{"compound": "Al2PAs", "space_group": "P3m1", "system": "-2% uniaxial strain along [0001]", "method": "DFT (PBEsol)", "total (electronic + ionic) dielectric constant": 11.1}
{"compound": "monoclinic CSi2O6", "space_group": "C2", "method": "DFT (PBEsol)", "orientationally averaged effective hole mass (harmonic average) [m_0]": 2.663}
{"compound": "InAlN2", "space_group": "P3m1", "system": "+2% uniaxial strain along [0001]", "method": "GW (G0W0 from PBE)", "calculated direct gap E_g,dir [eV]": 1.517, "experiment": "Al0.5In0.5N (alloy, wurtzite, P63mc): optical gap 2.56 eV (film, sputtered on sapphire, degenerate n-type 10^20-10^21 cm-3, Burstein-Moss shifted)"}
{"compound": "trigonal ordered In0.125Ga0.875Se0.875S0.125", "space_group": "P3m1", "system": "uniaxially strained by +2% along [11-20], zero transverse strain", "method": "PBE+D3(BJ)", "orientationally averaged effective hole mass (harmonic average) [m_0]": 0.200, "strain-induced change in total energy [meV per atom]": 2.561, "uniaxial stress (+ tensile, − compressive) [GPa]": 1.689}
{"compound": "cubic intermetallic ThCo2", "space_group": "Fd-3m", "method": "SevenNet-0 (machine-learned potential)", "remark": "without LO-TO splitting", "top zone-centre optical mode [cm-1]": 191}
{"compound": "GeBi3SbTe7", "space_group": "P3m1", "method": "DFT-LDA", "conduction-band effective mass [m_0]": 0.11}
{"compound": "monoclinic intermetallic Ag2Cu3InSn2", "space_group": "Pm", "method": "DFT (PBEsol)", "DOS within ~0.2 eV of E_F [states/eV per atom]": 0.303}
{"compound": "GeF2", "space_group": "Pnma", "system": "+0.75% biaxial strain in the (001) plane", "method": "PBE0@PBE", "calculated direct gap E_g,dir [eV]": 6.316}
{"compound": "Fe", "space_group": "Fm-3m", "method": "MACE-MPA-0 (machine-learned potential)", "cell volume per atom [Å^3/atom]": 10.3, "experiment": "volume 11.58 Å³/atom (diffraction)"}
{"compound": "Ga2Al2SbAs3", "space_group": "Cm", "system": "+2.25% biaxial strain in the (010) plane", "method": "MACE-MPA-0 (machine-learned potential)", "strain-induced change in total energy [meV per atom]": 9.333, "mean in-plane stress σ_∥ (positive = tensile) [GPa]": 2.599}
{"compound": "B1 InAs", "method": "DFT (PBEsol)", "DOS within ~0.2 eV of E_F [states/eV per atom]": 0.567, "Fermi velocity averaged over the Fermi surface [10⁵ m/s]": 8.378}
{"compound": "cubic GeFe2O4", "space_group": "Fd-3m", "system": "under biaxial strain of -1.2% in the (110) plane", "method": "DFT (PBEsol)", "density ρ [g cm⁻³]": 5.736, "average distance from each atom to its closest neighbor [Å]": 1.866, "shortest Ge nearest-neighbour distance [Å]": 1.781, "distance from germanium to the furthest atom in its first coordination sphere [Å]": 1.782, "ε_⊥ (normal to the (110) plane) [%]": 1.489, "experiment": "unstrained GeFe2O4 (spinel, Fd-3m): density 5.51 g/cm³ (X-ray density, natural brunogeierite)"}
{"compound": "tetragonal tin lead silicide (SnPbSi14)", "space_group": "P-42m", "method": "GFN1-xTB (tight binding)", "stiffness matrix element C44 [GPa]": 44.75, "isotropic Poisson ratio (VRH)": 0.297, "longitudinal sound velocity v_l (polycrystalline) [km s⁻¹]": 6.317, "polycrystalline transverse sound velocity [km s⁻¹]": 3.392, "Debye temperature from elastic constants [K]": 393.8}
{"compound": "trigonal intermetallic Nb3Fe8Al", "space_group": "P3m1", "method": "DFT (PBE)", "unit cell dimension a [Å]": 4.779, "cell parameter along the c axis [Å]": 7.846}
{"compound": "rhombohedral intermetallic CuMo3", "space_group": "R-3m", "method": "vdW-DF-cx", "DOS within ~0.2 eV of E_F [states/eV per atom]": 1.032}
{"compound": "rhombohedral intermetallic Ni3Ru", "space_group": "R-3m", "method": "DFT-LDA", "DOS within ~0.2 eV of E_F [states/eV per atom]": 1.759, "Fermi velocity averaged over the Fermi surface [10⁵ m/s]": 2.303, "spin polarization around the Fermi energy [%]": -31.76, "largest atomic spin magnetic moment [Bohr magnetons]": 0.467}
{"compound": "tetragonal lead tin titanium oxide (Pb2SnTiO6)", "space_group": "P4/mmm", "method": "HSE06 hybrid DFT", "calculated E_g [eV]": 3.04}
{"compound": "cuprite Cu2O", "system": "pressure: 4 GPa", "method": "r2SCAN meta-GGA", "calculated direct gap E_g,dir [eV]": 0.838, "experiment": "Cu2O (cuprite, Pn-3m) at ambient pressure: band gap 2.17 eV"}
{"compound": "cubic intermetallic IrCo3", "space_group": "Pm-3m", "system": "keeping the TiCo3 lattice", "method": "DFT (PBE)", "net magnetic moment μ [μB/atom]": 1.24}
{"compound": "orthorhombic Li2Ta2P3Cl3", "space_group": "Amm2", "method": "MACE-MPA-0 (machine-learned potential)", "remark": "doubtful: it relaxed to a cell whose proportions differ from the given one's by over 8%", "lowest zone-centre optic mode frequency (negative when imaginary) [cm-1]": 33.24}
{"compound": "trigonal aluminum bismuth oxide (AlBiO4)", "space_group": "P3221", "system": "keeping the AlSbO4 lattice", "method": "PW91", "calculated direct gap E_g,dir [eV]": 1.293}
{"compound": "cubic titanium ruthenium telluride (TiRuTe)", "space_group": "F-43m", "system": "keeping the TiFeTe lattice", "method": "DFT (PBE)", "stiffness matrix element C44 [GPa]": 66.99, "isotropic Poisson ratio (VRH)": 0.378, "longitudinal sound velocity v_l (polycrystalline) [km s⁻¹]": 6.173, "polycrystalline transverse sound velocity [km s⁻¹]": 2.731, "Debye temperature from elastic constants [K]": 357.3}
{"compound": "rhombohedral scandium oxide (Sc2O3)", "space_group": "R-3c", "system": "uniaxial strain ε = -3% along [1-100]", "method": "PET-OMat-S (machine-learned potential)", "remark": "without LO-TO splitting", "top zone-centre optical mode [cm-1]": 634, "experiment": "unstrained Sc2O3 (Ia-3): highest zone-centre phonon 669 cm⁻¹ (powder, Raman)"}
{"compound": "Li2TaNbO6", "space_group": "C2/m", "method": "MACE-MPA-0 (machine-learned potential)", "E_form [eV/atom]": -2.71}